At the r²SCAN+rVV10 level, a (010) slab of FeTe2 (thickness of about 9 Å, with substitution of the outermost Te by S) (remark: doubtful) shows a computed band gap of 0.0 eV.

At the r²SCAN+D4 level, CeS in Fm-3m shows a computed band gap of 0.0 eV. Experiment gives it a band gap of 0 eV (cubic, metallic, no gap).

At the LDA level, tetragonal LuYN2 in #123 shows a computed band gap of 0.0 eV.

According to GGA-PBEsol, RuO2 in P42/mnm has a computed band gap of 0.0 eV. Measurements on RuO2 (P42/mnm) find a band gap of 0 eV (a metal, no gap).